Computed values

At the PBEsol level, monoclinic TiMoAl<sub>6</sub> (C2/m) shows a formation energy of -0.37 eV per atom.

At the RPBE+SOC level, B1 hafnium monocarbide shows a density of states within about 0.2 eV of the Fermi level of 0.138 states/eV per atom.

According to r2SCAN, a free-standing 2D crystal of KBiCl<sub>4</sub> has a hole mass (harmonic mean over directions) of 4.702 m_e.

At the PBE+D3(BJ) level, trigonal PtReS<sub>2</sub>Se<sub>2</sub> (P3m1) shows a density of states within about 0.2 eV of the Fermi level of 0.785 states/eV per atom.

According to PBE, tetragonal barium hydride iodide (BaHI) (P4/nmm) has a calculated band gap of 2.44 eV.

According to PBEsol, rhombohedral BiFeO3 (R3c) (+3% biaxial strain in the (0001) plane, other dimensions held) has a largest spin moment on one atom of 3.668 μB. As measured, unstrained BiFeO3 (R3c) has an ordered moment of 3.75 μB (for Fe).

According to SevenNet-0 (machine-learned potential), monoclinic Rb<sub>2</sub>SrSnBr<sub>6</sub> (P2<sub>1</sub>/c) has a bulk modulus of 15 GPa.

At the AM05 level, triclinic Co<sub>2</sub>Ir<sub>2</sub>NiCu<sub>3</sub> (P1) (+1.6% biaxial strain in the (001) plane) shows a net magnetic moment of 0.55 μB per atom.

According to PBE, KY2CuS4 (Cmcm) (-1% biaxial strain in the (001) plane) (remark: doubtful: the differences between the cells may be largely numerical noise or rounding) has a hole mass (harmonic mean over directions) of 0.658 m_e.

At the PBE0@PBE level, rhombohedral Y<sub>2</sub>InGaO<sub>6</sub> (R3) shows a calculated smallest direct gap of 5.344 eV.

At the PBE level, tetragonal LaSi<sub>2</sub>NbO<sub>8</sub> (I-4m2) (+1.5% biaxial strain in the (001) plane) shows a calculated band gap of 2.21 eV.

At the PBEsol level, hexagonal CdZn<sub>2</sub>O<sub>3</sub> (P6<sub>3</sub>mc) (+0.8% uniaxial strain along [0001]) shows a lowest optical phonon at the zone centre (negative if imaginary) of 29.00 cm⁻¹.

At the PBE level, cubic Tm<sub>6</sub>Ni<sub>7</sub>Ga<sub>16</sub> (Fm-3m) shows a formation energy of -0.51 eV per atom.

At the r²SCAN+rVV10 level, cubic SiIn (F-43m) shows a density of states within about 0.2 eV of the Fermi level of 0.623 states/eV per atom and a mean Fermi velocity of 7.555 10⁵ m/s.

According to PBEsol, trigonal Pd<sub>2</sub>In<sub>3</sub> (P-3m1) (remark: doubtful: it includes the strain energy of another functional's geometry) has a formation energy of -0.49 eV per atom. As measured, it has a formation enthalpy of -276.2 kJ/mol (powder, 320 K, liquid-tin solution calorimetry).

According to PBEsol, a sheet of SnPtS2Se2 (+0.5% uniaxial strain in its plane, at right angles to a shortest lattice vector) has a hole mass (harmonic mean over directions) of 0.390 m_e, an energy relative to the unstrained cell of 0.177 meV/atom and a uniaxial stress, positive in tension of 0.366 N/m.

At the revTPSS level, Sr2TiSnO6 (Fm-3m) (remark: doubtful: it includes the strain energy of another functional's geometry) shows a formation energy of -2.76 eV per atom.

At the PBE level, rhombohedral MgPbSSe (R3m) (-0.8% biaxial strain in the (11-20) plane) shows a mean electron effective mass of 0.28 electron masses.

At the rSCAN level, tetragonal PbMg2PBr3 (P4/mmm) shows a density of states within about 0.2 eV of the Fermi level of 0.083 states/eV per atom.

At the PBE level, tetragonal PtPdGeSi (P4mm) shows a mean Fermi velocity of 8.107 10⁵ m/s.

At the vdW-DF-C09 level, rhombohedral CuCoOSe (R3m) (on the lattice of PdCoOSe) (remark: doubtful) shows a mean Fermi velocity of 1.410 10⁵ m/s.

At the PBE level, aktashite (Cu<sub>6</sub>Hg<sub>3</sub>As<sub>4</sub>S<sub>12</sub>) (-1% uniaxial strain along [0001]) shows a calculated band gap of 0.44 eV.

At the GW (G0W0 from PBE) level, Ga2BP3 (P3m1) shows a calculated smallest direct gap of 1.649 eV.

According to PBEsol, monoclinic TaSbO<sub>5</sub> (Pm) (+2.4% uniaxial strain along [010]) has a uniaxial stress, positive in tension of 12.55 GPa.

At the PBE level, cubic cesium hexafluoronickelate(IV) (Cs<sub>2</sub>NiF<sub>6</sub>) (Fm-3m) shows a mean electron effective mass of 5.10 electron masses.

According to LDA+U, 2H-silver gallium oxide has a calculated band gap of 0.85 eV. Experiment gives AgGaO2 (β, cristobalite type) a band gap of 2.18 eV.

At the EAM (force field) level, MgCoAu (Amm2) (at 5 GPa) (remark: doubtful: it relaxed to a cell whose proportions differ from the given one's by over 8%) shows a volume of 15.7 Å³ per atom.

According to PBEsol, MnP-type palladium monogermanide (-2% biaxial strain in the (010) plane) has a volume of 15.7 Å³ per atom. In the lab, unstrained PdGe (Pnma) shows a volume of 15.75 Å³/atom (diffraction).

According to EAM (force field), tetragonal CoNi<sub>2</sub>Cu (P4mm) has a volume of 11.2 Å³ per atom.

At the revPBE+D3(BJ) level, tetragonal Au<sub>2</sub>ZnO<sub>4</sub> (I4<sub>1</sub>/amd) shows a mean electron effective mass of 1.11 electron masses.

According to PBEsol, orthorhombic CdZn<sub>2</sub>Te<sub>3</sub> (C222) has a volume of 26.6 Å³ per atom.

According to PBEsol, Ti3GeO8 (Cm) (+3% biaxial strain in the (100) plane) (remark: doubtful) has a hole mass (harmonic mean over directions) of 1.965 m_e.